Formula	Space group	System	Functional	Volume [Å³ per atom]	experimental value
TiMn₂O₂F₄	#102	-	r2SCAN+U	12.2	-
PbZr₃	#223	-	r2SCAN meta-GGA	22.9	-
CuRbCl₂	#15	-	r2SCAN+rVV10	25.6	-
InSrSi	#194	-	r2SCAN meta-GGA	27.6	-
Cu₃Zr₃Hf₂	#193	-	r2SCAN meta-GGA	18.6	-
LaRh4Ge	P-6m2	-	r2SCAN meta-GGA	17.5	-
Al₂SiO₂N₂	#36	-	r2SCAN meta-GGA	11.9	-
MnCs₂P₂	#72	-	DFT (PBE)	33.5	-
Eu₂SiS₄	#11	-	r2SCAN meta-GGA	24.2	volume 23.93 Å³/atom (100 K, diffraction)
ZnPrLi₅Sb₃	#160	-	r2SCAN+rVV10	20.3	-
CrAs₂O₇	#2	-	r2SCAN meta-GGA	13.3	-
gamma-UO₄H₂	-	ISPIN = 1	r2SCAN+rVV10	12.5	UO4H2 (Pbca): volume 12.59 Å³/atom (diffraction)
AgLiTe	#216	-	r2SCAN+rVV10	23.5	-
GaCaGeH	#156	-	DFT (PBE)	17.9	volume 17.90 Å³/atom (diffraction)
Co3Mn7O16	Pm	-	r2SCAN+U	10.3	-
CrYLaN₄	#4	-	r2SCAN+rVV10	14.3	-
monoclinic VO₂	#14	-	r2SCAN+U+rVV10	9.8	volume 9.84 Å³/atom (diffraction)
RuAlBa₂O₆	#166	-	r2SCAN meta-GGA	12.5	-
YNi2	P6/mmm	-	DFT (PBE)	17.4	YNi2 (Fd-3m): volume 15.36 Å³/atom (diffraction)
AlRbF₄	#121	-	DFT (PBE)	21.2	AlRbF4 (P4/mbm): volume 13.75 Å³/atom (diffraction)
Ti2Fe3Si	P63/mmc	-	r2SCAN meta-GGA	12.9	-
Y2V2O7	Fd-3m	-	r2SCAN meta-GGA	11.3	-
Sb₂TeSe₂	#166	-	r2SCAN+D4	29.3	Sb2TeSe2 (R3m): volume 28.79 Å³/atom (diffraction)
TlB₆	#221	-	r2SCAN meta-GGA	10.9	-